r²SCAN gives monoclinic In<sub>2</sub>Ga<sub>2</sub>P<sub>3</sub>As (Cm) a V/N of 23.5 Å^3/atom.
PET-MAD-S 1.6 (machine-learned potential) predicts that rhombohedral BeGeAs<sub>2</sub> (R3m) has a V/N of 20.0 Å^3/atom.
PET-OMat-S+D3(BJ) (machine-learned potential) gives monoclinic BiSbTe<sub>3</sub> (P2/m) a V/N of 33.0 Å^3/atom.
GGA-PBEsol gives tetragonal Na<sub>4</sub>SSe (P4/mmm) a V/N of 24.3 Å^3/atom.
MACE-MPA-0 (machine-learned potential) gives cubic Ga<sub>4</sub>SbP<sub>3</sub> (P-43m) a V/N of 22.9 Å^3/atom.
EAM (force field) predicts that C14 TaCo<sub>2</sub> (P6<sub>3</sub>/mmc) has a V/N of 13.0 Å^3/atom. Experiment gives TaCo2 (Fd-3m) a volume of 12.59 Å³/atom (diffraction).
GGA-PBEsol predicts that tetragonal ScAlN<sub>2</sub> (P4/mmm) has a V/N of 9.9 Å^3/atom.
GGA-PBEsol gives orthorhombic MnVP<sub>2</sub> (Pmn2<sub>1</sub>) a V/N of 12.0 Å^3/atom.
LDA predicts that TiNbC2 (P4/mmm) has a V/N of 10.3 Å^3/atom.
GGA-PBEsol gives CrB-type YbSi (Cmcm) a V/N of 22.3 Å^3/atom.
MACE-MPA-0 (machine-learned potential) gives tetragonal lanthanum titanium trioxide (LaTiO<sub>3</sub>) (I4/mcm) a V/N of 12.5 Å^3/atom. Experiment gives LaTiO3 (Pm-3m) a volume of 12.05 Å³/atom (diffraction).
MACE-MPA-0 (machine-learned potential) predicts that tetragonal MgCdO<sub>2</sub> (P-4m2) has a V/N of 14.5 Å^3/atom.